Simulation summary

## CaTi2O4-type Al2MgO4
DFT-PBEsol results
volume per atom: 9 Å^3/atom
lab value: Al2MgO4 (Fd-3m): volume = 9.45 Å³/atom (diffraction)

## W2Mo3Al2 [R-3m, rhombohedral]
r²SCAN+D3(BJ) results
volume per atom: 15 Å^3/atom

## AlHf2N [R-3m, rhombohedral]
DFT (r2SCAN) results
volume per atom: 16 Å^3/atom

## ScZnIn2 [Cmcm]
PET-OMat-S (machine-learned potential) results
volume per atom: 21 Å^3/atom

## NiPtFeCo [P2/m, monoclinic]
EAM (force field) results
volume per atom: 12 Å^3/atom

## CrMnBa2P4O14 [P1, triclinic]
DFT (r2SCAN) results
volume per atom: 13 Å^3/atom

## PbF3 [Fm-3m, cubic]
hybrid DFT (HSE06) results
volume per atom: 23 Å^3/atom

## AgNbTaS4 [P3m1, trigonal]
rVV10 results
volume per atom: 19 Å^3/atom

## CrNaCs2F6 [Fm-3m, cubic]
DFT-PBEsol results
volume per atom: 16 Å^3/atom
lab value: CrNaCs2F6 (R-3m): volume = 17.06 Å³/atom (diffraction)

## Nb4Sr5O15 [P-3m1, trigonal]
DFT-PBEsol results
volume per atom: 13 Å^3/atom
lab value: Nb4Sr5O15 (P-3c1): volume = 13.30 Å³/atom (293 K, diffraction)

## PtRh3 [P4/mmm, tetragonal]
PET-OMat-S (machine-learned potential) results
volume per atom: 14 Å^3/atom

## Sc2RuNi [Fm-3m]
r²SCAN+rVV10 results
volume per atom: 16 Å^3/atom

## Pb7MgSe8 [C2/m, monoclinic]
DFT-PBEsol results
volume per atom: 27 Å^3/atom

## Sn2WTa5 [P-4m2, tetragonal]
r²SCAN-L results
volume per atom: 18 Å^3/atom

## Zr5Se3S [Cm, monoclinic]
DFT (r2SCAN) results
volume per atom: 22 Å^3/atom

## Al3NbTi2 [P-3m1, trigonal]
DFT (r2SCAN) results
volume per atom: 16 Å^3/atom

## BiLaO2IBr [Imm2, orthorhombic]
r²SCAN+D3(BJ) results
volume per atom: 24 Å^3/atom

## Ba4Sr4Ca5 [I4/m]
PET-OMat-S (machine-learned potential) results
volume per atom: 53 Å^3/atom

## PbZn2Hf3 [P4/mmm, tetragonal]
vdW-DF2 results
volume per atom: 22 Å^3/atom

## Hf3Co4Ge2Si2 [Immm]
DFT-PBEsol results
volume per atom: 14 Å^3/atom

## ReMoTaSe6 [Cm, monoclinic]
HSE06+D3 results
volume per atom: 21 Å^3/atom

## Sc3Rh2In3 [P-62m]
PET-OMAD-S (machine-learned potential) results
volume per atom: 19 Å^3/atom

## InSbO4 [Cmmm]
DFT (r2SCAN) results
volume per atom: 12 Å^3/atom

## CuNiF6 [R-3, rhombohedral]
PET-OMat-S (machine-learned potential) results
volume per atom: 12 Å^3/atom

## Li2BaSiSTeSe2 [Cm]
DFT-PBEsol results
volume per atom: 25 Å^3/atom

## Hg2Cd2MgS5 [I-4m2, tetragonal]
r²SCAN+D4 results
volume per atom: 25 Å^3/atom

## YLa2Mg [C2/m, monoclinic]
DFT-PBEsol results
remark: doubtful: it relaxed to a cell whose proportions differ from the given one's by over 8%
volume per atom: 31 Å^3/atom

## SnGa2Y3Ge [Cm, monoclinic]
DFT-PBEsol results
volume per atom: 23 Å^3/atom

## Ga2BN2P [Imm2]
SevenNet-0 (machine-learned potential) results
volume per atom: 12 Å^3/atom

## WS2O [P6/mmm, hexagonal]
DFT-PBEsol results
volume per atom: 23 Å^3/atom

## NiTi2As [P21/m, monoclinic]
DFT (r2SCAN) results
volume per atom: 15 Å^3/atom

## VYSe4 [I41/a, tetragonal]
vdW-DF results
volume per atom: 27 Å^3/atom